Computed values

| compound | space group | system | functional | remark | result | observed |
|---|---|---|---|---|---|---|
| TaTc | Pm-3m | - | PBEsol | - | ρ(300 K) for 8 nm × 8 nm wire 19.1 μΩ·cm | - |
| spinel MgIn2O4 | Fd-3m | - | r2SCAN | - | density ρ 5.90 g/cm^3; decomposition energy ΔEd (compound minus competing phases) 39 meV/atom; energy of cohesion 4.69 eV atom⁻¹ | - |
| osarsite (OsAsS) | - | - | r2SCAN | - | density ρ 10.03 g/cm^3; decomposition energy ΔEd (compound minus competing phases) -50 meV/atom; energy of cohesion 5.09 eV atom⁻¹ | density 10.07 g/cm³ (arsenopyrite type, 298 K, X-ray density) |
| CuS | P-6m2 | wavelength: 633, thickness: 200 | PBEsol, from the optical spectrum | - | Drude plasma energy ħω_p 3.47 eV | CuS (P63/mmc): plasma energy 4.02 eV (nanostructure, Drude fit) |
| Hf2BBi | P-6m2 | - | r2SCAN+rVV10 | - | net magnetization 0.00 Bohr magnetons per atom | - |
| Ra2SrBr6 | I4/mmm | - | r2SCAN+rVV10 | - | density ρ 4.97 g/cm^3; decomposition energy ΔEd (compound minus competing phases) 39 meV/atom; energy of cohesion 4.02 eV atom⁻¹ | - |
| LiBeBr3 | C2221 | - | r2SCAN, of the electrons alone, at long wavelengths | - | double refraction 0.036; real part of the refractive index 1.720 | - |
| Cs2Cd2W3O12 | P3 | - | r2SCAN | - | density ρ 5.17 g/cm^3; energy of cohesion 5.33 eV atom⁻¹ | - |
| Sc3Ir | Pnma | - | r2SCAN | - | formation enthalpy -0.66 eV atom⁻¹ | - |
| H3AsO3 | R-3 | - | G0W0 from r2SCAN | - | calculated minimum direct gap minus fundamental gap from G0W0, excluding exciton binding 0.11 eV | - |
| RbBe2F5 | C2 | - | r2SCAN | - | formation enthalpy -3.44 eV atom⁻¹ | - |
| Sr2O(CO3) | Amm2 | - | LDA | - | formation enthalpy -2.60 eV atom⁻¹ | - |
| Zr2B2C | R-3m | wavelength: 633, thickness: 10 | PBE, from the optical spectrum | - | Drude plasma energy ħω_p 3.93 eV | - |
| BeO | F-43m | - | HSE06 | - | net magnetization 0.00 Bohr magnetons per atom | - |
| Sb2Br3Cl3 | R3 | - | PBE+D3, averaged at 300 K | - | direction-averaged hole mass 0.61 mₑ | - |
| Y(OH)2Br | P21/m | - | optB86b-vdW | - | formation enthalpy -2.11 eV atom⁻¹ | - |
| Li3Sc3AlGe2 | P-62m | - | isotropic Eliashberg theory in PBEsol | - | isotropic Migdal–Eliashberg critical temperature 0.0 K | - |
| Pd2TeCl2 | Ibam | - | HSE06 | - | calculated band gap Eg 1.19 eV | - |
| K3BN2 | R-3m | - | r2SCAN+rVV10 | - | calculated band gap Eg 2.06 eV | - |
| ZrSBr | Pmmn | - | rev-vdW-DF2 | - | formation enthalpy -1.62 eV atom⁻¹ | - |
| Cu3Ga3Te2I8 | C222 | - | r2SCAN | - | effective mass of electrons 0.43 mₑ | - |
| Pb3Po2Se | P-3m1 | - | HSE06 | - | calculated direct gap Eg^dir 0.65 eV | - |
| HgCdSiTe4 | I-4 | - | HSE06, on the structure from r2SCAN+rVV10, of the electrons alone, at long wavelengths | - | refractive index n (HSE06) 2.844; birefringence Δn calculated with HSE06 0.017 | - |
| GaAl2N3 | P3m1 | temperature: 300 | Boltzmann equation in PET-MAD (on a structure that the potential relaxed and DFT didn't) | - | mean free path above which phonons carry half of the heat at room temperature (Boltzmann transport, machine-learned potential) 174.8 nm | - |
| BaLa2ZnO5 | I4/mcm | - | r2SCAN | - | ε∞ 4.46; min ω_opt(Γ) 66 1/cm; frequency of the highest optical mode at the Γ point (LO–TO splitting included) 626 1/cm; average frequency ω_avg of the polar lattice vibrations 147 1/cm | - |
| AgTcO4 | I4_1/amd | - | HSE06 | - | calculated direct gap Eg^dir 3.15 eV | - |
| Ti4O5 | I4/m | - | r2SCAN+rVV10 | - | calculated band gap Eg 0.00 eV | - |
| CaAu2O4 | I4_1/a | - | HSE06 | - | calculated direct gap Eg^dir 3.45 eV; density ρ 9.07 g/cm^3; decomposition energy ΔEd (compound minus competing phases) -156 meV/atom | - |
| LaRuGeO | P4/nmm | - | r2SCAN | - | net magnetization 0.00 Bohr magnetons per atom | - |
| ScPt2Al | Fm-3m | - | r2SCAN | - | integrated solar absorptance A_sol of an optically flat surface 31 %; −Re(ε)/Im(ε) at a wavelength of 633 nm 2.06; reflectivity at 633 nm 77 %; luminous transmittance in daylight (10 nm film) 60 %; difference in %R between polarizations (λ = 633 nm) 0 points; ωp,mid/ωp,max (principal values) 1 | - |
| MgZrGa2 | P4/mmm | - | r2SCAN | - | net magnetization 0.00 Bohr magnetons per atom | - |
| Lu2NiIr | Fm-3m | wavelength: 633, thickness: 10 | PBEsol, for the best-conducting or the mean polarisation | above a zero of ε1 at 2.17 eV that is too damped to count | lowest plasmon energy for the most conductive or the average polarisation 11.73 eV | - |